Calculations on InN with LAK yield a calculated E_g of 0.25 eV. Experiment gives it a band gap of 0.7 eV (photoluminescence).